DFT results

When cubic perovskite BaRuO3 is calculated with r²SCAN, the near-Fermi-level density of states (DOS, window half-width ≈ 0.4 eV) is 0.291 states/eV per atom, the spin polarization near E_F is -42.70 % and the maximum local spin moment is 1.637 μB.
When the Ni_Fe× defect (next to 4 Fe and 8 Ni) in monoclinic CrFe5Ni6 intermetallic (C2/m) (periodic cell with 24 atoms) is calculated with HSE (remark: doubtful: the cells may be in different spin or electronic states, so their differences needn't come from the stated change), the near-Fermi-level density of states (DOS, window half-width ≈ 0.4 eV) is 0.316 states/eV per atom, the spin polarization near E_F is -22.53 %, the total spin moment per cell is 44.58 μB and the maximum local spin moment is 3.426 μB.
When a (110) slab of tetragonal Y2ZnIn intermetallic (P4/mmm) (d_slab = 12.7 Å) is calculated with LDA (VWN) (remark: doubtful: it includes the strain energy of another functional's geometry), the γ_surf is 1.22 J/m2.
When hexagonal PtCu6Zn intermetallic (P-6m2) is calculated with AM05, the near-Fermi-level density of states (DOS, window half-width ≈ 0.4 eV) is 0.348 states/eV per atom.
When the N_O defect (site 1 of 5) in monoclinic NaBaScSi2O7 (P21/m) (on 1 of 14 sublattice sites) is calculated with GGA-PBEsol, the substitution energy is 5.04 eV.
When tetragonal MnPd4Cu4 intermetallic (I4/mmm) is calculated with r²SCAN, the calculated band gap is 0.00 eV.
We ran r²SCAN on Y2HfPt3Si4 (P-4m2) and found that its cell parameter a is 4.135 angstrom and its c-axis length is 10.56 angstrom.
We ran r²SCAN on the Ga_Si defect in orthorhombic Mg2SiO4 (Fddd) (on 1 of 4 sublattice sites) and found that its cell parameter a is 5.859 angstrom, its unit cell dimension b is 9.444 angstrom, its c-axis length is 10.78 angstrom, its ⟨d_NN⟩ (dopant site, 4-fold coordination) is 1.824 angstrom and its ΔV_atom/V_atom is 2.315 %.
When a (100) slab of tetragonal TiMoCu intermetallic (P4/nmm) (d_slab = 4.7 Å) is calculated with GGA-PBEsol, the near-Fermi-level density of states (DOS, window half-width ≈ 0.2 eV) is 1.027 states/eV per atom.
When the Ta_Mo defect (site 1 of 2) in tetragonal strontium calcium molybdenum oxide (SrCaMo2O8) (I-4m2) (on 1 of 8 sublattice sites) is calculated with r²SCAN, the calculated max. energy gap near E_F is 3.971 eV and the calculated occupied-unoccupied gap is 0.220 eV.
When a (110) slab of tetragonal zirconium tungsten oxide (ZrWO4) (I41/amd) (d_slab = 3.5 Å) is calculated with GGA-PBEsol, the γ_surf is 0.83 J/m2.
We ran HSE06+D3 on rhombohedral aluminum chloride (AlCl3) (R-3) and found that its calculated band gap is 6.97 eV.
When δ′-Ti2N (I41/amd) is calculated with optB88-vdW, the near-Fermi-level density of states (DOS, window half-width ≈ 0.4 eV) is 0.522 states/eV per atom.
We ran MACE-MPA-0 (machine-learned potential) on Au substituting for Si in Cu2HgSiS4 (Pmn21) (1 in 4) and found that its substitution energy is 2.94 eV.
When monoclinic Mg2ZnHg7S6Se4 (C2) is calculated with HSE, the formation energy from the elements is -0.54 eV/atom.
When the Ta_Hf defect in hexagonal hafnium zirconium nitride (HfZrN2) (P-6m2) (with 8.33% tantalum) is calculated with HSE, the near-Fermi-level density of states (DOS, window half-width ≈ 0.4 eV) is 0.209 states/eV per atom.
When the Cd_Li defect in tetragonal lithium strontium tin selenide (Li2SrSnSe4) (I-42m) (on 1 of 8 sublattice sites) is calculated with r²SCAN, the cell parameter a is 7.076 angstrom, the c-axis length is 8.355 angstrom, the ⟨d_NN⟩ (dopant site, 4-fold coordination) is 2.674 angstrom and the ΔV_atom/V_atom is 1.700 %.
When triclinic Y9ZrIn6 intermetallic (P-1) (closely spaced impurity pair) is calculated with r²SCAN, the closest separation of the Zr atom pair is 2.571 angstrom.
We ran MACE-MPA-0 (machine-learned potential) on the Ti_Pb defect in rock salt PbTe (Fm-3m) (on 1 of 16 sublattice sites) and found that its substitution energy is 0.18 eV.
When tetragonal palladium silicide (Pd4Si) (P4/nbm) is calculated with PET-OMAD-S (machine-learned potential), the wavenumber of the lowest-lying optical phonon at the Brillouin zone centre (negative if imaginary) is 73.07 cm-1.
When a (100) slab of tetragonal beryllium cadmium telluride (BeCd3Te4) (I-42m) (d_slab = 6.3 Å) is calculated with HSE, the calculated min. direct gap is 1.190 eV.
When orthorhombic calcium gallium germanide (Ca3Ga2Ge2) (Immm) is calculated with GGA-PBEsol, the volume per atom is 23.4 Å^3/atom.
We ran r²SCAN+D3(BJ) on the (100) surface of CaRh2GeP (I4mm) (8.0 Å film) and found that its electron work function is 4.01 eV.
When a (010) slab of orthorhombic WMo intermetallic (Cmme) (d_slab = 4.5 Å) is calculated with GGA-PBEsol, the electron work function is 4.55 eV.
When YSbS3 (P21/m) is calculated with GGA-PBEsol, the hole eff. mass (directional harmonic avg.) is 0.609 m_e, the G_H is 31.94 GPa, the VRH-averaged elastic modulus E is 82.22 GPa, the Poisson's ratio (Voigt–Reuss–Hill average) is 0.287 and the longitudinal wave speed c_L in a polycrystal is 4.837 km s⁻¹.
We ran MACE-MPA-0 (machine-learned potential) on the (001) surface of Ta6W5Ru (Immm) (6.8 Å film) and found that its γ_surf is 3.03 J/m2.
We ran GGA-PBEsol on Mn2AlB2 MAB phase and found that its cell parameter a is 2.876 angstrom, its unit cell dimension b is 11.02 angstrom, its c-axis length is 2.804 angstrom, its ρ is 5.923 g/cm3, its mean nearest-neighbor separation is 1.996 angstrom and its mean Al–neighbor distance (2 nearest neighbors) is 2.266 angstrom. As measured, it has a = 2.921, b = 11.071, c = 2.897 Å (single crystal, 296 K, single-crystal X-ray diffraction, on the paper's own axes).
When tetragonal lanthanum palladium silicide (LaPdSi) (I41md) is calculated with HSE, the near-Fermi-level density of states (DOS, window half-width ≈ 0.2 eV) is 0.462 states/eV per atom.
We ran PBEsol+D3(BJ) on trigonal calcium magnesium sulfide (Ca2MgS3) (P-3m1) (remark: doubtful: it includes the strain energy of another functional's geometry) and found that its formation energy from the elements is -2.11 eV/atom.
When a (11-20) slab of hexagonal barium calcium sulfide (BaCaS2) (P63/mmc) (d_slab = 4.2 Å) is calculated with HISS, the calculated min. direct gap is 3.525 eV.
We ran HISS on the (110) surface of Mg2C (Fm-3m) (15.3 Å film) and found that its ionization potential is 4.39 eV.
When triclinic tantalum niobium sulfide (TaNb3S10) (P1) is calculated with r²SCAN, the calculated band gap is 0.54 eV.